Calculated properties

Task: estimate the AM05+U result for CuFeC2O6 (R-3) (on the lattice of MnFeC2O6).
Answer: calculated VBM–CBM gap 0.29 eV

Q: What does PET-OMAD-S (machine-learned potential) give for W2Rh2C (R-3m)?
A: The c44 is 103.2 GPa.

Q: What does PBEsol give for MgGeCS (Pmm2) (remark: without LO-TO splitting)?
A: The highest Γ-point phonon frequency is 712 cm⁻¹.

Experimentally, CsMnI3 (P63/mmc) has an ordered moment of 3.7 μB (for Mn, at a low temperature, by neutron scattering).
Q: What does PBEsol give for CsMnI3 (P63/mmc)?
A: The largest local magnetic moment (spin contribution) is 4.351 μB.

Q: What does PBE give for TiGe2TaO6 (Fm-3m)?
A: The average volume per atom is 12.4 A^3/atom.

Q: What does PBE give for a sheet of MoO3 (+0.75% biaxial strain in its plane)?
A: The hole effective mass m_h* harmonically averaged over directions is 1.267 m₀, the strain energy is 0.747 meV/atom and the average in-plane stress (tensile positive) is 0.995 N/m.

Task: estimate the PBE result for Sr2RhO2S2 (I4/mmm) (remark: doubtful: it includes the strain energy of another functional's geometry).
Answer: heat of formation -1.54 eV per atom

Q: What does PBEsol give for K3P (P63/mmc)?
A: The c33 is 35.15 GPa, the c44 is 5.47 GPa, the ν_VRH is 0.302, the polycrystalline longitudinal sound velocity is 3.715 km/s, the transverse sound velocity v_t of the polycrystalline aggregate is 1.978 km/s and the Debye temperature from elastic wave velocities is 202.6 K.

Q: What does PBEsol give for GeSi2O6 (C222) (+0.8% biaxial strain in the (010) plane)?
A: The cell length a is 5.213 Å, the lattice parameter b is 8.991 Å, the unit cell dimension c is 5.741 Å, the density is 2.775 g/cm³, the mean NN distance is 1.643 Å and the d_min(Si–first shell) is 1.627 Å.

Task: estimate the PET-OMat-S (machine-learned potential) result for YHfN2 (P4/mmm).
Answer: c44 137.4 GPa, ν_VRH 0.214, polycrystalline longitudinal sound velocity 6.459 km/s, transverse sound velocity v_t of the polycrystalline aggregate 3.896 km/s and Debye temperature from elastic wave velocities 545.7 K

Q: What does PET-MAD-S 1.6 (machine-learned potential) give for In8P6AsSb (Cm)?
A: The average volume per atom is 27.1 A^3/atom.

Task: estimate the MACE-MPA-0 (machine-learned potential) result for LiMg2Zn (Fm-3m).
Answer: average volume per atom 18.0 A^3/atom

Task: estimate the PET-OMat-S (machine-learned potential) result for PdNi3Ge2Si2 (Pm) (-1% biaxial strain in the (001) plane).
Answer: average volume per atom 13.5 A^3/atom

Q: What does rVV10 give for Ge2VBiS5 (P3m1)?
A: The heat of formation is -0.51 eV per atom.

Q: What does LDA give for Cd3S2Te (P3m1)?
A: The average volume per atom is 26.5 A^3/atom.

Q: What does PBEsol give for GaIn5N6 (P3m1)?
A: The average volume per atom is 14.8 A^3/atom.

Q: What does LDA give for CrPdOSe (Cm)?
A: The calculated VBM–CBM gap is 0.00 eV.

Q: What does PBEsol+D3(BJ) give for NaCu3O2 (R-3m)?
A: The ⟨ε_∞⟩ is 6.066.

Q: What does PBEsol give for Fe3Ge2 (P-6m2)?
A: The electronic density of states near the Fermi level (within about 0.2 eV) is 0.773 states/eV per atom, the spin polarization near the Fermi level is -23.99 %, the isotropic shear modulus μ (Hill approximation) is 77.55 GPa, the modulus of elasticity (Hill average) is 201.2 GPa, the c11 is 279.7 GPa and the c12 is 147.3 GPa.

Task: estimate the rev-vdW-DF2 result for a two-dimensional structure of AlN (-1.6% biaxial strain in its plane).
Answer: strain energy 15.02 meV/atom and average in-plane stress (tensile positive) -3.667 N/m

Q: What does PET-OMAD-S (machine-learned potential) give for CdInAlO4 (R3m) (-1% uniaxial strain along [0001])?
A: The strain energy is 0.714 meV/atom and the tension-positive uniaxial stress is -1.884 GPa.

Q: What does PBE+U give for BiWVO6 (C2/m)?
A: The heat of formation is -2.07 eV per atom.

Q: What does HSEsol give for BaSc2SnO6 (R32)?
A: The calculated VBM–CBM gap is 2.40 eV.

Q: What does PET-OMat-S (machine-learned potential) give for HgSiNP (P3m1)?
A: The heat of formation is 0.13 eV per atom.